Computed values

DFT-HSE06 gives Mg2SnZnO4 (Pm) a calculated widest DOS gap near the Fermi level EF of 2.132 eV and a calculated HOMO-LUMO gap of 2.132 eV.

DFT-r2SCAN predicts that monoclinic NdH2O2Cl (P21/m) has a calculated widest DOS gap near the Fermi level EF of 2.071 eV and a calculated HOMO-LUMO gap of 2.071 eV.

DFT-HSE06 predicts that a Pd-for-Ge substitution in orthorhombic CuGeO3 (with 12.5% palladium) (remark: not the ground state; doubtful) has a calculated widest DOS gap near the Fermi level EF of 0.917 eV, a calculated HOMO-LUMO gap of 0.793 eV, a M_tot per cell of 4 Bohr magnetons and a highest spin magnetic moment among all atomic sites of 1.598 Bohr magnetons. Experimentally, undoped CuGeO3 (orthorhombic chain germanate, Pmma) has a band gap of 3.5 eV (optical absorption).

r2SCAN+rVV10 gives an Au-for-Ga substitution in β-GaN (substitution level 1/16) a calculated widest DOS gap near the Fermi level EF of 0.950 eV and a calculated HOMO-LUMO gap of 0.000 eV. As measured, undoped GaN (F-43m) has a band gap of 3.28 eV.

DFT (LDA) gives an Y-for-Sb substitution (site 1 of 2) in hexagonal GeSb4Te7 (substitution level 1/12) a calculated widest DOS gap near the Fermi level EF of 0.411 eV and a calculated HOMO-LUMO gap of 0.411 eV. As measured, GeSb4Te7 (amorphous) has an optical gap of 0.5 eV (film, optical transmission).

DFT-PBEsol predicts that a B-for-C substitution in monoclinic MnCO3 (P2/c) (substitution level 1/6) (remark: not the ground state) has a calculated widest DOS gap near the Fermi level EF of 1.231 eV and a calculated HOMO-LUMO gap of 0.000 eV.

HISS gives a neutral Sn antisite on the Se site (next to 1 Sn and 2 Te) in a sheet of Sn2TeSe6 (supercell of 27 atoms) a calculated widest DOS gap near the Fermi level EF of 1.519 eV and a calculated HOMO-LUMO gap of 1.519 eV.

B3PW91 gives Pt substituting for Pb (site 2 of 2) in Pb3O4 (Pbam) (1 in 12) a calculated widest DOS gap near the Fermi level EF of 1.983 eV and a calculated HOMO-LUMO gap of 1.983 eV. When undoped Pb3O4 (red lead, P42/mbc) is measured, the band gap is 2.14 eV.